Calculated properties

barium gold indium antimonide (Ba2Au4In3Sb) in C222, Pb(In) center (5-fold site), 1 out of 9 by PBEsol -> density of states within about 0.4 eV of the Fermi level 0.523 states/eV per atom
Zr2Co intermetallic in I4/mcm by r²SCAN -> volume 18.4 Å³ per atom; vs expt.: volume = 18.62 Å³/atom (diffraction)
chalcopyrite ZnGeAs2 in I-42d by PET-MAD-S 1.6 (machine-learned potential) -> formation energy -0.23 eV per atom; vs expt.: formation enthalpy = -73.2 kJ/mol, or -0.19 eV/atom
HfO8Si2Ti in Pm, S(O) center (site 8 of 8), 1 out of 32 by B3LYP -> computed widest gap near the Fermi level 3.703 eV, computed gap between filled and empty levels 3.703 eV
MgIn12Sn3 in P4/mmm, neutral In vacancy (site 2 of 5), 32-atom cell by r²SCAN (remark: doubtful: the cell, or its vacuum, may be too small for this result) -> mean outward shift of the defect site's first shell of neighbours -0.094 Å
GdSn3 in P4/mmm, La substituting for Gd, 1 in 8 by PBEsol -> lattice constant a 4.656 Å, lattice constant c 4.663 Å, mean distance from the doped site to its 12 nearest neighbours 3.328 Å, change in volume per atom 0.737 %
strontium scandium copper telluride (SrScCuTe3) in Cmcm by PET-OMAD-S (machine-learned potential) -> shear modulus (Hill average) 17.46 GPa, Young's modulus (Hill average) 45.99 GPa, Poisson's ratio (Hill average) 0.317, longitudinal speed of sound in a polycrystal 3.297 km/s, transverse speed of sound in a polycrystal 1.706 km/s, elastic Debye temperature 190.2 K
Ag2SnSiTe4 in Fmm2 by HSE06 -> computed widest gap near the Fermi level 0.689 eV, computed gap between filled and empty levels 0.689 eV
calcium titanium tin oxide (Ca2Ti2SnO8) in C2/m, (100)-oriented surface, t_film = 10.4 Å by PBEsol -> electron affinity 0.93 eV
CoAg4Al3 in R3m by PBEsol+DMFT -> largest lasting moment of a d shell in the paramagnet 0.367 μB, largest instantaneous moment of a d shell 1.382 μB
PdNiAuIn2 in P3m1 by MACE-MPA-0 (machine-learned potential) -> volume 18.6 Å³ per atom
KFeCl4 in P21/c, (001) surface, 14.6 Å film by r²SCAN -> magnetic moment 0.83 μB per atom